With LDA, we obtain for SiGeSb2Se6 (space group R-3) (R-3 order with 100% unlike pairs) a calculated energy gap of 0.36 eV.
Calculations on zincblende MgTe (uniaxial [111] strain of -4.5%, laterally clamped) with HSE06 yield a calculated energy gap of 3.24 eV. When unstrained MgTe (F-43m) is measured, the band gap is 3.67 eV (2 K).
With PBEsol, we obtain for Bi1 Sb1 Sr1 Zn1 (space group I4/mmm) a calculated energy gap of 0.00 eV.
With TPSS, we obtain for Fe1 Ga6 Zn6 (space group C2/m) a calculated energy gap of 0.00 eV.
Calculations on Cs3 Se4 Ta1 (space group I-42m) with DD-RSH-CAM yield a calculated energy gap of 4.43 eV.
Calculations on La7 O12 Y1 (space group Pm) (under biaxial strain of -1.6% in the (001) plane) with HSE06 yield a calculated energy gap of 3.67 eV.
Calculations on Ag1 La1 O2 (space group P6_3/mmc) (constrained to the GdAgO2 lattice) with HSEsol yield a calculated energy gap of 4.11 eV.
Calculations on Co6 Ir1 Pt5 (space group Cmmm) with PBEsol yield a calculated energy gap of 0.00 eV.
With MS0, we obtain for Ag6 Cs1 Rb1 Se4 (space group Cm) a calculated energy gap of 0.37 eV.
Calculations on S7 Se1 Sn2 V2 (space group P3m1) (under 1 GPa) with HISS yield a calculated energy gap of 0.00 eV.
Calculations on S3 Sb2 (space group P2_1/m) with LDA yield a calculated energy gap of 0.82 eV. In the lab, S3 Sb2 (Pnma) shows a band gap of 1.68 eV.
Calculations on Ir1 V8 (space group I4/mmm) with LDA yield a calculated energy gap of 0.00 eV.
Calculations on Nb1 Pt4 Se8 Te2 (space group P3m1) (under 2 GPa) with HSE06+D3(BJ) yield a calculated energy gap of 0.00 eV.
Calculations on Ba2SrIn2As4 (space group C2/m) (+1.6% biaxial strain in the (001) plane) with PBEsol yield a calculated energy gap of 0.00 eV.
With r2SCAN, we obtain for Al2 Ti2 W1 (space group C2/m) a calculated energy gap of 0.00 eV.
Calculations on Ge1 I3 (space group R-3) with LDA yield a calculated energy gap of 1.85 eV.